crystal & space group & case & experimental value & theory & remark & volume [Å³ per atom] \\
\hline
CsSbSe$_2$ & R3m & - & CsSbSe2 (P21/c): volume 35.65 Å³/atom (diffraction) & N12 & - & 32.2 \\
Mg-Fe-Pt compound MgFePt$_2$ & P4/mmm & +0.5% biaxial strain in the (001) plane & - & EAM (force field) & doubtful: it relaxed to a cell whose proportions differ from the given one's by over 8% & 15.2 \\